Computed values

Crystal & Symmetry & System & Method & Remark & Result & experiment \\
\hline
ordered Sc$_{0.5}$Al$_{0.5}$N & No. 156 & - & DFT (LDA) & - & ΔH$_{f}$ -1.83 eV atom⁻¹ & - \\
W2Mo5CrN8 & Pm & -3% uniaxial strain along [010] & DFT-PBEsol & - & density of states within about 0.4 eV of the Fermi energy 0.429 states/eV per atom; total energy per atom referenced to zero strain 16.52 meV atom⁻¹; uniaxial stress σ (positive in tension) -18.80 GPa & - \\
SnTiO$_{3}$ & No. 74 & - & DFT-PBE & - & lowest q = 0 optical phonon frequency ν$_{opt}$ (minus sign if imaginary) -196.6 cm^-1 & - \\
CoAg2Cu & P-6m2 & - & DFT-PBE & doubtful & density of states within about 0.2 eV of the Fermi energy 0.695 states/eV per atom & - \\
Ti2PtPdSi2 & Pmn21 & -2.4% uniaxial strain along [001] & PET-OMat-S (machine-learned potential) & - & total energy per atom referenced to zero strain 6.950 meV atom⁻¹; uniaxial stress σ (positive in tension) -6.258 GPa & - \\
SnSi$_{5}$Ge$_{6}$ & No. 5 & -2% (010) biaxial strain & GFN1-xTB (tight binding) & - & harmonic average of the effective mass of holes over crystal directions 0.179 m_0; total energy per atom referenced to zero strain 6.712 meV atom⁻¹; average in-plane stress (tensile positive) -2.309 GPa & - \\
TiO$_{2}$ & No. 154 & - & DFT-PBEsol & - & volume 19.7 Å3/atom & TiO2 (P42/mnm): volume = 10.39 Å³/atom (diffraction) \\
NaMn$_{2}$InSe$_{4}$ & No. 121 & - & optB88-vdW & doubtful & m$_{e}$* 1.53 m_0 & - \\